First-principles data

PBE+D4 run on sinoite (Si2N2O), (010) surface plane, 8.3 Å thick film finished: VBM depth below vacuum = 6.57 eV
r2SCAN run on BN, (110) film, about 8 Å thick finished: VBM depth below vacuum = 6.84 eV
revPBE+D3(BJ) run on orthorhombic ZnGeN2, (100) surface plane, 5.4 Å thick film finished: VBM depth below vacuum = 5.59 eV
HSE06@PBE run on wurtzite GaAs in P63mc, (10-10) surface plane, 10.4 Å thick film finished: VBM depth below vacuum = 5.25 eV; vs measured: GaAs (F-43m): ionisation energy 5.56 eV
LDA run on ordered Ga0.5Al0.5N in P3m1, (11-20) surface plane, 6.2 Å thick film finished: VBM depth below vacuum = 6.09 eV
LDA run on ordered Ga0.6Al0.4P0.6As0.4 in R3m, (11-20) surface plane, 7.8 Å thick film finished: VBM depth below vacuum = 5.51 eV
PW91 run on ordered Ga0.25Al0.75P0.25Sb0.75 in Cm, (010) surface plane, 4.2 Å thick film finished: VBM depth below vacuum = 5.07 eV
PBEsol run on wurtzite AlN in P63mc, (11-20) surface, 6.2 Å film finished: VBM depth below vacuum = 5.91 eV; vs measured: AlN (P63mc): ionisation energy 9.5 eV (air-exposed epitaxial film, unchanged after sputter and anneal, synchrotron ARUPS)
LDA run on K2PtC2 in P-3m1, (11-20) surface plane, 10.2 Å thick film finished: VBM depth below vacuum = 2.28 eV
HSE03 run on GeBi2S2Te2, sheet (remark: doubtful: the step to a band edge, which was taken from another method's bands, may not hold here) finished: VBM depth below vacuum = 5.30 eV
HSE06@PBE run on alpha-GeSe in Pnma, sheet, 4-layer finished: VBM depth below vacuum = 5.02 eV; vs measured: GeSe (orthorhombic (GeS-type, Pnma)): ionisation energy 5.47 eV (photoemission)
rev-vdW-DF2 run on alpha-MoTe2, sheet, 1 layer thick finished: VBM depth below vacuum = 5.06 eV; vs measured: MoTe2 (P63/mmc): ionisation energy 4.9 eV ((0001) face, photoemission)
PBE run on zincblende CdTe in F-43m, (110) surface plane, 11.5 Å thick film finished: VBM depth below vacuum = 5.18 eV; vs measured: ionisation energy 5.78 eV ((110) face, photothreshold)
PBE+D3(BJ) run on GaAl4Sb5 in Imm2, (100) surface, 8.7 Å film finished: VBM depth below vacuum = 4.65 eV
PBEsol+D3 run on RbCl in Pm-3m, (110) surface, 13.7 Å film finished: VBM depth below vacuum = 5.12 eV
RPBE run on Ca2PbF6 in P-3m1, (10-10) surface plane, 3.5 Å thick film finished: VBM depth below vacuum = 7.15 eV
r2SCAN run on KCaCO3F in P-6m2, (11-20) surface plane, 12.9 Å thick film finished: VBM depth below vacuum = 6.02 eV
HSE06 run on rhombohedral Sb2Se3, sheet, 2-layer (remark: doubtful: the step to a band edge, which was taken from another method's bands, may not hold here) finished: VBM depth below vacuum = 5.35 eV; vs measured: Sb2Se3 (orthorhombic, Pbnm setting, Pnma): ionisation energy 5.13 eV ((100) face, XPS valence band edge and secondary electron cut-off)
PBE+D3(BJ) run on Cd2MgSe3 in I-4m2, (100) surface plane, 10.7 Å thick film finished: VBM depth below vacuum = 5.79 eV
HSE06@PBE run on B1 SrO, (001) surface plane, 10.3 Å thick film finished: VBM depth below vacuum = 4.82 eV
PBE run on Al6As5P in P31m, (10-10) surface plane, 18.1 Å thick film finished: VBM depth below vacuum = 5.34 eV
PBE+rVV10L run on Zn2PBr in R3m, sheet, 2 layers finished: VBM depth below vacuum = 4.14 eV
PBE run on ordered SrZr0.5Ti0.5O3 in I4/m, (100) surface plane, 11.2 Å thick film finished: VBM depth below vacuum = 6.09 eV
LDA run on zincblende GaN in F-43m, (110) surface plane, 9.5 Å thick film finished: VBM depth below vacuum = 6.16 eV; vs measured: GaN (P63mc): ionisation energy 7.5 eV (p-type; sum of electron affinity and band gap)